First-principles data

aluminum vanadate (#65) was studied in DFT (PBEsol) (remark: doubtful: the gap is so narrow that the bands may be inverted), where its directionally averaged hole effective mass (harmonic mean) equals 1.682 m0. Within Stillinger-Weber (force field), ZnTe (F-43m) is found to have a cell volume per atom of 28.4 Å3/atom. In the lab, it shows a volume of 28.08 Å³/atom (diffraction). Within r2SCAN+D3(BJ), TaCl2I2 (Immm) (+4.5% shear strain between [010] and [100]) is found to have a mean nearest-neighbor separation of 2.521 Å, a shortest bond length from I to its first coordination sphere of 2.752 Å and a longest I–neighbour distance in the first coordination sphere of 2.901 Å. vacancy-ordered double perovskite Cs2SnCl6 (Fm-3m) was studied in optB88-vdW, where its cell volume per atom equals 31.0 Å3/atom. Measurements on it find a volume of 30.97 Å³/atom (diffraction). Within r2SCAN+rVV10, ordered In0.75Ga0.25Te0.5Se0.5 (#156) (-3% strain applied along the [1-100] axis) is found to have a cell volume per atom of 30.8 Å3/atom. Within HSEsol, a sheet of NiIBr (in-plane εxx = εyy = +1%) is found to have a maximum atom-resolved spin moment of 1.496 Bohr magnetons. pyrite-type copper disulfide (input geometry: Pbca) was studied in PBE+D3(BJ), where its formation enthalpy equals -0.25 eV/atom. rutile HfO2 (P42/mnm) was studied in SevenNet-0+D3(BJ) (machine-learned potential), where its cell volume per atom equals 12.5 Å3/atom. Experiment gives HfO2 (P21/c) a volume of 11.53 Å³/atom (diffraction). ordered Ba0.5Ca0.5Mg2P2 (#10) (+3% (100) biaxial strain) was studied in PBE+D3, where its me* equals 0.34 m0. ScBiAl2O6 (R3) was studied in DFT (PBE), where its calculated VBM–CBM gap equals 3.00 eV. Within r2SCAN meta-GGA, FePd2Pt (#69) (FM spin arrangement) is found to have an electronic DOS in a window of about ±0.4 eV centered on the Fermi energy of 0.710 states/eV per atom, a DOS spin polarization near EF of -34.16 % and a maximum atom-resolved spin moment of 3.478 Bohr magnetons. NiAl7 (#187) (under biaxial strain of +2.25% in the (0001) plane, other dimensions fixed) was studied in DFT (PBE), where its electronic DOS in a window of about ±0.2 eV centered on the Fermi energy equals 0.393 states/eV per atom. ordered CuS0.5Se0.5 (#156) (20 GPa) was studied in DFT (PBE), where its cell volume per atom equals 15.6 Å3/atom. InGa3Al2P6 (#115) (-2% (110) biaxial strain) was studied in DFT (PBEsol) (remark: without LO-TO splitting), where its highest-frequency Γ mode without LO–TO splitting equals 462 cm-1. ZnTlGaO4 (R3m) (+2% uniaxial strain along [11-20]) was studied in HSE03, where its calculated minimum direct band gap equals 1.514 eV. A sheet of CuNiO4 (in-plane εxx = εyy = +2%) was studied in r2SCAN meta-GGA, where its maximum atom-resolved spin moment equals 0.382 Bohr magnetons, its E_strained − E_unstrained equals 8.890 meV per atom and its average in-plane stress (tensile positive) equals 3.036 N/m. Within DFT (PBE), InGaAl2Se6 (R3) (+2% uniaxial strain along [11-20]) is found to have a cell volume per atom of 22.8 Å3/atom. ZrSn2S3Se3 (#8) was studied in rev-vdW-DF2, where its cell volume per atom equals 24.8 Å3/atom. Within PBE+U, Eu3Pd20Si6 (Fm-3m) is found to have a maximum atom-resolved spin moment of 6.700 Bohr magnetons. Within HSE06@PBE, Ta2O5 (Cmmm) (-3.6% biaxial strain in the (001) plane, other dimensions held) is found to have a calculated minimum direct band gap of 4.477 eV. Experiment gives unstrained Ta2O5 (Amm2) a band gap of 4.0 eV (powder, diffuse reflectance). 6H-zinc sulfide (#186) (-1.6% (0001) biaxial strain) was studied in Stillinger-Weber (force field), where its E_strained − E_unstrained equals 3.961 meV per atom and its ⟨σ∥⟩ (tension positive) equals -2.245 GPa. Within PBEsol+D3(BJ), fluorite cadmium fluoride (#225) (-3.6% (001) biaxial strain) is found to have a frequency of the lowest Γ-point optical mode (negative values denote imaginary frequencies) of 252.9 cm-1, a mean high-frequency relative permittivity of 2.907, a mean long-wavelength refractive index of 1.705 and a refractive index difference ne − no of 0.029. In experiments on unstrained CdF2 (C1 (fluorite), Fm-3m), the refractive index is 1.56 (at 589 nm). In experiments on unstrained CdF2 (fluorite, Fm-3m), the electronic permittivity is 2.4. Within DFT (PBEsol), ordered Li3Cd0.5Zn0.5 (#166) is found to have a frequency of the lowest Γ-point optical mode (negative values denote imaginary frequencies) of 67.37 cm-1. Within r2SCAN meta-GGA, Hf2NbTi2C5 (#44) (-1% (001) biaxial strain) is found to have a longest C–neighbour distance in the first coordination sphere of 2.304 Å and an out-of-plane strain ε⊥ for the (001) orientation of 0.491 %. Within PBEsol+D3(BJ), Na2SrGeS4 (#121) (remark: doubtful: it includes the strain energy of another functional's geometry) is found to have a formation enthalpy of -1.29 eV/atom. Within rVV10, AuInSeTe (#160) (+2.4% strain applied along the [0001] axis) is found to have an electronic DOS in a window of about ±0.2 eV centered on the Fermi energy of 0.237 states/eV per atom and an average Fermi velocity of 4.355 10⁵ m/s. InGaAlSb3 (#156) was studied in r2SCAN meta-GGA, where its bulk modulus equals 51 GPa. Li2PbGeSe4 (#82) was studied in PBE+D3(BJ), where its formation enthalpy equals -0.62 eV/atom. InScGaAlO6 (#146) (+1.5% strain applied along the [0001] axis) was studied in rSCAN, where its me* equals 0.36 m0. rock-salt CsF (Fm-3m) (+4.5% biaxial strain in the (001) plane) was studied in PET-MAD-S 1.6 (machine-learned potential), where its E_strained − E_unstrained equals 15.74 meV per atom and its ⟨σ∥⟩ (tension positive) equals 1.800 GPa. Within r2SCAN meta-GGA, SrCu2As2 (#139) (lattice parameters set to SrPd2As2 values) is found to have an electronic DOS in a window of about ±0.2 eV centered on the Fermi energy of 0.254 states/eV per atom. Within MACE-MPA-0 (machine-learned potential), PbSiCTe (#160) (2 GPa) is found to have a cell volume per atom of 25.5 Å3/atom.